## AuAg4In [Cmmm], (100) surface, 4.1 Å film
HSE results
theoretical energy gap: 0.00 eV

## ilmenite-type calcium metastannate, Se_O defect, 1/24 substitution
B3LYP results
theoretical largest Eg near the Fermi energy: 4.016 eV
theoretical E_gap (HOMO-LUMO): 4.016 eV
experimental value: undoped CaSnO3 (R-3): band gap = 4.4 eV (powder, optical absorption)

## orthorhombic barium manganese tetrafluoride (BaMnF4) [Cmc21, #36], (010) slab, thickness t = 22.6 Å
r²SCAN+rVV10 results
remark: not the ground state
E_vac − E_CBM: 1.69 eV

## Ga2AlAs3 [P31m]
DFT-LDA results
remark: doubtful: it includes the strain energy of another functional's geometry
enthalpy of formation: -0.35 eV per atom

## tetragonal Cu3SiTe4 [I-42m, #121]
DFT-LDA results
DOS within ~0.4 eV of EF: 0.439 states/eV per atom

## monoclinic IrAg2Zn5 [C2/m, #12], neutral V_Ag defect, 32-atom cell, μi = μi(pure element)
vdW-DF-cx results
remark: doubtful: it includes the strain energy of another functional's geometry
formation energy: 1.29 eV

## rhombohedral Mg4Au2Sn [R-3m, #166], Pb_Sn defect, 1/4 substitution
HSE results
DOS within ~0.4 eV of EF: 0.294 states/eV per atom

## trigonal InGa2AlSe4 [P3m1, #156], Pb_Al defect (next to 1 In and 3 Se), 1/6 substitution
rVV10 results
theoretical largest Eg near the Fermi energy: 0.235 eV
theoretical E_gap (HOMO-LUMO): 0.000 eV

## monoclinic Fr5Br2I3(110) slab [C2/m, #12], thickness t = 5.1 Å
GGA-PBEsol results
E_vac − E_VBM: 5.37 eV

## monoclinic RbCrI3 [C2/m, #12]
HSE results
magnetic moment: 0.80 μ_B/atom

## monoclinic Hf2Nb3TiC6(100) slab [C2/m, #12], thickness t = 4.8 Å
HSE results
DOS within ~0.2 eV of EF: 0.269 states/eV per atom

## MnFePd2Ni4 [Pmm2], neutral Ni vacancy (site 1 of 4), 32-atom cell
GGA-PBEsol results
DOS within ~0.4 eV of EF: 0.913 states/eV per atom
spin polarisation in the vicinity of the Fermi level: -20.93 %
net spin magnetisation per cell: 37.71 Bohr magnetons
largest atomic spin magnetic moment: 3.474 Bohr magnetons

## monoclinic Ta2SnO6 [C2/m, #12]
HISS results
theoretical minimum direct band gap: 4.329 eV

## cubic LiCaCoH6(110) slab [F-43m, #216], thickness t = 4.7 Å
LAK results
E_vac − E_VBM: 5.19 eV

## trigonal Mg2Sc3Pd4(10-10) slab [P-3m1, #164], thickness t = 7.9 Å
BEEF-vdW results
remark: doubtful: it includes the strain energy of another functional's geometry
surface energy γ: 1.26 J m⁻²

## monoclinic K2PdZnCdCl8 [Cm, #8]
B1WC results
theoretical energy gap: 3.02 eV

## rhombohedral Cr2CoGaO6 [R3, #146]
r²SCAN results
remark: doubtful: the cell isn't fully relaxed
largest atomic spin magnetic moment: 2.913 Bohr magnetons

## RbBS3 [P21/c], (001) surface, 11.2 Å film
GGA-PBEsol results
surface energy γ: 0.38 J m⁻²

## cubic ZrAuZn2 [F-43m, #216]
BEEF-vdW results
DOS within ~0.4 eV of EF: 0.357 states/eV per atom

## tetragonal MgY4Ga3 [P4/mmm, #123]
r²SCAN results
DOS within ~0.4 eV of EF: 0.511 states/eV per atom

## rhombohedral GaAl6PAs6 [R3m, #160]
HSE results
theoretical largest Eg near the Fermi energy: 2.139 eV
theoretical E_gap (HOMO-LUMO): 2.139 eV

## Ag2GaAl6 [C2/m], neutral Ga-on-Al antisite (next to 4 Ag, 7 Al and 1 Ga), 27-atom cell
GGA-PBEsol results
DOS within ~0.4 eV of EF: 0.409 states/eV per atom

## PtPdSi [Pm], As substituting for Si (site 3 of 3), 1 in 12
GGA-PBEsol results
DOS within ~0.4 eV of EF: 0.179 states/eV per atom

## orthorhombic TaVO5 [Pnma, #62], Bi_V defect, 1/4 substitution
mBEEF results
theoretical largest Eg near the Fermi energy: 2.061 eV
theoretical E_gap (HOMO-LUMO): 2.061 eV